{"formula": "hexagonal PtPb", "measured": "formation enthalpy -69 kJ/mol (give or take 0.034, by direct synthesis calorimetry)", "xc": "PET-MAD-S 1.6 (machine-learned potential)", "heat of formation [eV/atom]": -0.30}
{"formula": "InAlAsBi", "sg": "R3m", "xc": "DFT-PBE", "heat of formation [eV/atom]": -0.12}
{"formula": "Ga2TeSe", "sg": "Cm", "case": "two-dimensional crystal, 1-layer", "xc": "PBE+D3", "remark": "doubtful: it includes the strain energy of another functional's geometry", "heat of formation [eV/atom]": -0.33}
{"formula": "Zr2Sn2S4TeSe3", "case": "two-dimensional crystal", "xc": "DFT-PBEsol", "heat of formation [eV/atom]": -0.81}
{"formula": "InGa2P3", "sg": "Cmc21", "xc": "DFT-PBE", "heat of formation [eV/atom]": -0.34}
{"formula": "In2AsSb", "sg": "Pmn21", "xc": "DFT-PBEsol", "heat of formation [eV/atom]": -0.12}
{"formula": "LaThRu6B4", "sg": "P6/mmm", "xc": "PET-MAD-S 1.6 (machine-learned potential)", "heat of formation [eV/atom]": -0.53}
{"formula": "W2MoSi6", "sg": "C222", "xc": "DFT-PBEsol", "heat of formation [eV/atom]": -0.45}
{"formula": "Hf3Co2RuB3", "sg": "Amm2", "xc": "DFT-r2SCAN", "remark": "doubtful: it includes the strain energy of another functional's geometry", "heat of formation [eV/atom]": -0.70}
{"formula": "Pd4ZnAl", "sg": "Pmn21", "xc": "DFT-PBEsol", "heat of formation [eV/atom]": -0.65}
{"formula": "In2Ga3N2As3", "sg": "Imm2", "xc": "DFT-PBE", "heat of formation [eV/atom]": -0.05}
{"formula": "InGaAlN3", "sg": "P3m1", "xc": "PET-OMat-S (machine-learned potential)", "heat of formation [eV/atom]": -0.55}
{"formula": "Al4GeO8", "sg": "C2/m", "xc": "SevenNet-0 (machine-learned potential)", "heat of formation [eV/atom]": -2.74}
{"formula": "TaNbAsP", "sg": "Imm2", "xc": "DFT-PBEsol", "heat of formation [eV/atom]": -0.88}
{"formula": "IrCuAl2", "sg": "Cmme", "xc": "DFT-PBEsol", "remark": "doubtful: it includes the strain energy of another functional's geometry", "heat of formation [eV/atom]": -0.66}
{"formula": "Ca2SnO4", "sg": "Pbam", "xc": "PBE+rVV10L", "remark": "doubtful: it includes the strain energy of another functional's geometry", "heat of formation [eV/atom]": -2.61}